Formula; Symmetry; Functional; Remark; top zone-centre optical mode [cm⁻¹]; observed
trigonal GeSi2C2Sn; P3m1, #156; PET-MAD-S 1.6 (machine-learned potential); without LO-TO splitting; 783; -
orthorhombic GaAl4As5; Imm2, #44; PET-OMat-S+D3(BJ) (machine-learned potential); without LO-TO splitting; 370; -
trigonal MnFe2Co; P3m1, #156; MEAM (force field); without LO-TO splitting; 276; -
orthorhombic titanium orthosilicate (TiSiO4); Pmc2_1, #26; SevenNet-l3i5 (machine-learned potential); without LO-TO splitting; 1122; -
trigonal ZrAsBr; P3m1, #156; PET-OMAD-S+D3(BJ) (machine-learned potential); without LO-TO splitting; 269; -
HfTiGe2Si2; F222; PET-OMat-S (machine-learned potential); without LO-TO splitting; 354; -
orthorhombic PdPtS2; Pmm2, #25; PBEsol; without LO-TO splitting; 455; -
Co2FeAl; P4/mmm; PBE; without LO-TO splitting; 345; -
tetragonal RuFe2Ni; P4/mmm, #123; PBE; without LO-TO splitting; 236; -
tetragonal InGa2Sb3; I-4m2, #119; PET-OMat-S (machine-learned potential); without LO-TO splitting; 200; -
HfWO4; Cmmm; MACE-MPA-0 (machine-learned potential); "doubtful: it relaxed to a cell whose proportions differ from the given one's by over 8%; without LO-TO splitting"; 664; -
monoclinic Hf2SSe3; Pm, #6; MACE-MPA-0+D3(BJ) (machine-learned potential); without LO-TO splitting; 293; -
rhombohedral SnSiC2; R3m, #160; PET-OMat-S (machine-learned potential); without LO-TO splitting; 782; -
rhombohedral InAlS3; R3c, #161; PBE; without LO-TO splitting; 351; -
Li2MgAg4Zn; R-3m; PBE; without LO-TO splitting; 326; -
orthorhombic Ta2NbGe4Si2; C222, #21; PBEsol; without LO-TO splitting; 373; -
AgCuIn6; C2/m; SevenNet-l3i5 (machine-learned potential); without LO-TO splitting; 162; -
ScAlSe3; P3m1; LDA; without LO-TO splitting; 439; -
monoclinic Ga6P5As; C2, #5; MACE-MPA-0 (machine-learned potential); without LO-TO splitting; 358; -
tetragonal CaFe2PAs; I4mm, #107; PBE; without LO-TO splitting; 401; -
orthorhombic In3PAsSb; Imm2, #44; PBEsol; without LO-TO splitting; 284; -
monoclinic Pb2SnS2Se; Cm, #8; SevenNet-0 (machine-learned potential); without LO-TO splitting; 219; -
monoclinic Sb2SeTe2; Cm, #8; PET-MAD-S 1.6+D3(BJ) (machine-learned potential); without LO-TO splitting; 188; Sb2SeTe2 (rhombohedral tetradymite-type, R-3m): highest zone-centre phonon 168 cm⁻¹ (300 K, polarised micro-Raman)
beta-tin(IV) nitride; -; PET-OMat-S (machine-learned potential); without LO-TO splitting; 734; -
hexagonal WAsBr; P6_3mc, #186; PET-MAD-S 1.6+D3(BJ) (machine-learned potential); without LO-TO splitting; 289; -
hexagonal WSiC2; P6_3mc, #186; PBE; without LO-TO splitting; 763; -
orthorhombic Pt2GeSi; Pmn2_1, #31; PET-OMat-S (machine-learned potential); without LO-TO splitting; 384; -
NiIn4; Ccce; MACE-MPA-0 (machine-learned potential); without LO-TO splitting; 171; -
monoclinic Sc2AlN3; C2/m, #12; PBE; without LO-TO splitting; 652; -
Bi4PO4Cl; C2/m; MACE-MPA-0+D3(BJ) (machine-learned potential); without LO-TO splitting; 507; -
hexagonal TiSiC2; P6_3mc, #186; PBE; without LO-TO splitting; 781; -
Fe2PtPd; Pmmm; EAM (force field); without LO-TO splitting; 244; -